{"formula": "L21 LuAu2In", "xc": "TPSS", "average DOS within approximately ±0.4 eV of the Fermi level [states/eV per atom]": 0.348}
{"formula": "wurtzite GaAs", "sg": "P6_3mc, hexagonal", "xc": "GGA-PBE", "mean atomic volume [A^3/atom]": 23.7, "lab value": "GaAs (F-43m): volume = 22.59 Å³/atom (diffraction)"}
{"formula": "orthorhombic Tl6TaNbS4Se4", "sg": "Cmm2, orthorhombic", "xc": "GGA-PBE", "heat of formation [eV per atom]": -0.64}
{"formula": "alpha-WB(110) slab", "case": "6.6 Å slab", "xc": "PET-OMat-S (machine-learned potential)", "E_surf [J/m2]": 2.30}
{"formula": "orthorhombic BP", "sg": "Imm2, orthorhombic", "case": "As substitutional on P (As_P), (110)-oriented, in-plane biaxial strain of -1.2%, 1 of 16 sites doped", "xc": "HSE06@PBE", "calculated width of the largest electronic gap close to EF [eV]": 1.738, "calculated energy gap between occupied and unoccupied states [eV]": 1.738, "lab value": "undoped BP (adamantine, F-43m): band gap = 2.0 eV (300 K)"}
{"formula": "orthorhombic Li2VAlO4", "sg": "Pmmn, orthorhombic", "case": "neutral Li-site vacancy (v_Li), 32-atom simulation cell", "xc": "GGA-PBEsol", "mean radial shift ⟨Δr⟩ of the defect's first neighbours (negative if inward) [angstrom]": 0.083, "largest host-atom relaxation distance [angstrom]": 0.151}
{"formula": "Hf2SnS5O", "case": "sheet", "xc": "GGA-PBE", "remark": "doubtful", "IP [eV]": 6.26}
{"formula": "MgZnO2", "sg": "P4/mmm", "xc": "revPBE", "calculated band-gap energy [eV]": 1.56, "lab value": "Mg0.5Zn0.5O (alloy): band gap = 4.5 eV (film)"}
{"formula": "chalcopyrite CuGaSe2", "sg": "I-42d", "case": "(110) surface, 3.9 Å film", "xc": "HSE06+D3(BJ)", "calculated minimum direct band gap [eV]": 2.901, "lab value": "bulk CuGaSe2 (chalcopyrite, I-42d): band gap = 1.68 eV"}
{"formula": "Ag2PdSn", "sg": "Pmmn", "case": "(100) surface, 4.7 Å film", "xc": "r²SCAN", "E_surf [J/m2]": 0.82}
{"formula": "rhombohedral NaCrS2", "sg": "R-3m, rhombohedral", "case": "Cl substitutional on S (Cl_S), (0001)-oriented, in-plane biaxial strain of -3%, 1 of 14 sites doped", "xc": "GGA-PBEsol", "unit-cell parameter a [angstrom]": 3.431, "c-axis lattice parameter [angstrom]": 19.70, "average distance from the dopant site to its 3 nearest neighbors [angstrom]": 2.506, "change in cell volume per atom [%]": -0.091}
{"formula": "NaCl-type LiBr", "xc": "DFT-LDA", "bulk modulus B0 [GPa]": 33, "lab value": "bulk modulus = 23.8 GPa (NaCl structure, 298 K, adiabatic)"}
{"formula": "ScBiSb2Te6", "case": "sheet", "xc": "GGA-PBE", "remark": "doubtful", "E_vac − E_CBM [eV]": 3.85}
{"formula": "hcp Cd(10-10) slab", "sg": "P6_3/mmc, hexagonal", "case": "15.2 Å slab", "xc": "GGA-PBE", "remark": "doubtful", "average DOS within approximately ±0.2 eV of the Fermi level [states/eV per atom]": 0.341}
{"formula": "Ti3ZrSe7Te", "case": "sheet", "xc": "GGA-PBE", "remark": "doubtful", "workfunction [eV]": 5.21}
{"formula": "α-cristobalite SiO2", "sg": "P4_12_12, tetragonal", "case": "neutral O-site vacancy (V_O), 24-site supercell, μ_O at the O-rich limit", "xc": "GGA-PBEsol", "remark": "doubtful", "E_form [eV]": 5.21}